First-principles data

Calculations on Ru (Fm-3m, cubic) ((111)-plane biaxial strain: +1%) with GFN1-xTB (tight binding) yield a volume of 14.3 Å³/atom. When unstrained Ru (P63/mmc) is measured, the volume is 13.57 Å³/atom (diffraction).
With MACE-MPA-0 (machine-learned potential), we obtain for hafnium tungsten nitride (HfWN2) (P-6, hexagonal) ((10-10)-plane biaxial strain: +0.8%) a volume of 11.5 Å³/atom.
With DFT-r2SCAN, we obtain for Li3AgLu4S8 (P-3m1) a volume of 19.9 Å³/atom.
With DFT-PBEsol, we obtain for the Mn-Co-In compound Mn2CoIn (F-43m, cubic) ((001)-plane biaxial strain: -1.2%) (remark: doubtful) a volume of 13.2 Å³/atom.